* CuAgInSn [P3m1], (11-20) slab, d_slab = 4.3 Å: DFT (PBEsol) theoretical energy band gap 0.00 eV
* YSc2N3 [Cmcm], carbon atom occupying a nitrogen lattice site (next to 4 Sc and 2 Y), 8.33% C-doped: PBE0 theoretical largest gap near E_F 0.246 eV, theoretical highest occupied to lowest unoccupied eigenvalue gap 0.000 eV
* Ni7Pt [Fm-3m]: DFT (PBE) a-axis length 7.186 Å
* Ti3NbSi8 [Cm]: AM05 electronic DOS in a window of about ±0.4 eV centered on the Fermi energy 0.352 states/eV per atom
* MnBi2Te4, germanium atom occupying a manganese lattice site in a sheet, site fraction 1/4: DFT (PBE) electron affinity 4.05 eV
* Mg2CdSe2S [Cmc21]: HSE06@PBE theoretical energy band gap 3.04 eV
* HfPtS4 [C2/m], two-dimensional (2D) nanosheet, thickness 1 layer: HSE06@PBE electron affinity 4.95 eV
* TaNb2P3 [Cm], neutral niobium vacancy (site 2 of 4), 36-atom host supercell: DFT (PBEsol) mean outward NN displacement Δr around the defect -0.053 Å, displacement d_max of the most displaced host atom 0.088 Å
* TiZrC2 [P4/mmm], (110) slab, d_slab = 11.4 Å: PW91 (remark: doubtful: it includes the strain energy of another functional's geometry) surface energy per unit area 1.54 J/m²
* Al2GaP2As [Imm2], (010) slab, d_slab = 17.6 Å: DFT (PBE) electron affinity 4.30 eV
* W3MoSe8 [P-6m2], arsenic atom occupying a selenium lattice site (site 1 of 4), site fraction 1/24: PBE+D3(BJ) a-axis length 3.281 Å, c 25.30 Å, avg. dopant–NN distance (3 neighbors) 2.531 Å, relative change in mean atomic volume -0.639 %
* Pt2GeSi [Pmc21]: PET-OMat-S (machine-learned potential) (remark: without LO-TO splitting) highest phonon wavenumber at q = 0 (without LO–TO splitting) 370 cm-1
* ScGaO3 [R32]: DFT (PBEsol) volume per atom 10.6 Å3/atom
* InGa4AlN6 [P3m1], neutral gallium vacancy (site 2 of 4), 36-atom host supercell: PBEsol+D3 net spin magnetisation per cell 3 μ_B, max. atomic spin moment m_s 0.624 μ_B
* RbNa3F4 [Pm-3m]: DFT (PBEsol) mean electronic dielectric constant ε_∞ 1.977, directionally averaged long-wavelength refractive index 1.406, signed birefringence (n_ε − n_ω) 0.000
* CoNi2TeO6 [R3], neutral nickel-on-tellurium antisite, 40-atom host supercell: DFT (PBE) (remark: doubtful) net spin magnetisation per cell 10 μ_B, max. atomic spin moment m_s 2.597 μ_B
* tungsten phosphide [P-6m2], (11-20) slab, d_slab = 6.4 Å: revPBE theoretical energy band gap 0.00 eV [experiment: bulk WP (Pnma): band gap = 0 eV (a metal, no gap)]
* MoRu [P-6m2], (11-20) surface, 6.9 Å film: PET-MAD-S 1.6 (machine-learned potential) surface energy per unit area 2.90 J/m²
* BaSrSb6 [P4/mmm]: DFT (PBEsol) enthalpy of formation -0.45 eV/atom
* IrPtSi2 [P21/m]: DFT (PBEsol) shortest interatomic contact 2.392 Å
* ZrSnS4 [C2/m]: DFT-LDA (remark: doubtful: it includes the strain energy of another functional's geometry) enthalpy of formation -1.02 eV/atom
* SnGeTeSe3, sheet: DFT (PBE) (remark: doubtful: the cell and its end members may not have kept one structure) mixing energy relative to isostructural SnGeSe4 and SnGeTe4 sheets 5.517 meV per atom
* TiTaAl6 [Cmmm], niobium atom occupying a tantalum lattice site, site fraction 1/4: r2SCAN meta-GGA substitution energy E_sub -0.39 eV
* Ta3NbS8 [C2/m], neutral S vacancy (site 1 of 4), 24-atom cell, from the pure elements: optB88-vdW (remark: doubtful: it includes the strain energy of another functional's geometry) defect formation enthalpy ΔH_f 3.32 eV